Calculated properties

β-Sn3N4 was studied in MACE-MPA-0 (machine-learned potential), where its G_H equals 36.56 GPa, its aggregate Young's modulus Y (VRH) equals 100.2 GPa, its elastic stiffness constant C11 equals 178.1 GPa, its elastic stiffness constant C12 equals 103.4 GPa, its elastic stiffness constant C13 equals 93.08 GPa and its elastic stiffness constant C33 equals 223.7 GPa. When Sn3N4 (γ, spinel, Fd-3m) is measured, the shear modulus is 64 GPa (nanoindentation).
Within rev-vdW-DF2, AlN in Fm-3m is found to have a volume per atom of 8.4 Å³ per atom. When AlN (P63mc) is measured, the volume is 10.43 Å³/atom (diffraction).
Within PBEsol, Ta3Hf in P-6m2 is found to have a density of states within about 0.2 eV of the Fermi energy of 1.338 states/eV per atom and an average v_F of 3.653 10⁵ m/s.
Within PBE0+D4, In2CuLiSe4 in I-4 is found to have a calculated smallest direct gap of 2.014 eV. In experiments on In2CuLiSe4 (alloy, I-42d), the band gap is 1.5 eV.